{"formula": "InN", "xc": "DFT-PBE", "bulk modulus K [GPa]": 122, "experiment": "bulk modulus 139 GPa (wurtzite, from measured elastic constants)"}
{"formula": "AuAgPb3", "sg": "C2", "xc": "DFT-PBEsol", "V/N [Å³/atom]": 25}
{"formula": "calcite LuBO3", "sg": "R-3c", "xc": "r²SCAN+D3(BJ)", "hole effective mass m_h* harmonically averaged over directions [m0]": 1.329}
{"formula": "CrAuO2", "sg": "R-3m, no. 166", "case": "pressurized to 10 GPa", "xc": "PBE0", "total magnetic moment per atom [Bohr magnetons per atom]": 0.8}
{"formula": "Ta3VO10", "sg": "Pm, no. 6", "case": "pressurized to 20 GPa", "xc": "r²SCANh", "theoretical band-gap energy [eV]": 2.8}
{"formula": "P2TeO8", "sg": "Pnnm, no. 58", "case": "initialized in the P21/c phase", "xc": "MACE-MPA-0+D3(BJ) (machine-learned potential)", "V/N [Å³/atom]": 12}
{"formula": "Ge2C3", "sg": "R3m, no. 160", "case": "-2.25% isotropic strain within the (0001) plane", "xc": "DFT (LDA)", "density of states within about 0.2 eV of the Fermi energy [states/eV per atom]": 0.120}
{"formula": "LiMg7", "sg": "P-6m2", "case": "+1% biaxial strain in the (0001) plane, other dimensions held", "xc": "MEAM (force field)", "lowest zone-center optical phonon frequency (negative if imaginary) [1/cm]": 105.8}
{"formula": "RuNiSi2", "sg": "P21", "case": "-2% uniaxial strain along [010]", "xc": "DFT-PBEsol", "elastic strain energy [meV/atom]": 3.748, "uniaxial stress (tension positive) [GPa]": -5.070}
{"formula": "cubic Laves phase TiCo2", "xc": "PET-OMat-S (machine-learned potential)", "remark": "without LO-TO splitting", "ω_max(Γ) [1/cm]": 366}
{"formula": "Mo3TlTe3", "sg": "P63/m, no. 176", "case": "ε_[0001] = -2.4%, uniaxial", "xc": "DFT-PBEsol", "elastic strain energy [meV/atom]": 8.572, "uniaxial stress (tension positive) [GPa]": -4.514}
{"formula": "hcp Hf", "sg": "P63/mmc", "case": "+0.75% biaxial strain in the (10-10) plane", "xc": "DFT-PBEsol", "V/N [Å³/atom]": 22, "experiment": "unstrained Hf (P63/mmc): volume 22.35 Å³/atom (diffraction)"}